Simulation summary

According to rVV10, Bi3S3O2 (I4/mmm) (+0.8% equibiaxial strain in (001)) has a computed electronic band gap of 0.33 eV.

At the DFT-LDA level, 2H-molybdenum ditelluride (biaxially strained by -3% in the (0001) plane, cell otherwise fixed) shows a computed electronic band gap of 0.66 eV. In the lab, unstrained MoTe2 (2H, P63/mmc) shows a band gap of 1.0 eV.

At the HSE06 hybrid DFT level, ordered PbS0.25Se0.5Te0.25 (P4/mmm) shows a computed electronic band gap of 0.56 eV.

According to HSE03, Pt3Cu (I4/mmm) has a computed electronic band gap of 0.00 eV.

According to PBE0-1/3, cubic sodium antimonide has a computed electronic band gap of 2.03 eV. In experiments on Na3Sb (α, P63/mmc), the band gap is 1.1 eV.

According to sX-LDA, Cd3ZnSTe3 (R3m) (+3% biaxial strain in the (11-20) plane) has a computed electronic band gap of 0.49 eV.

According to r2SCAN meta-GGA, V5Al (Cmmm) has a computed electronic band gap of 0.00 eV.

At the HSE06 hybrid DFT level, CdIn4P4Se (R3m) (+1.2% shear deformation between [1-100] and [11-20]) shows a computed electronic band gap of 1.18 eV.